Simulation summary

compound & symmetry & theory & volume [Å³ per atom] & experiment \\
\hline
Tb4FeCr3O12 & P2/m & r2SCAN+rVV10 & 11 & - \\
TiTaO4 & Cmmm & r2SCAN+rVV10 & 11 & - \\
SrCaGa4 & P6/mmm & r2SCAN & 24 & - \\
MgAgSb (magnesium silver antimonide) & F-43m, no. 216 & r2SCAN & 23 & MgAgSb (I-4c2): volume = 22.27 Å³/atom (diffraction) \\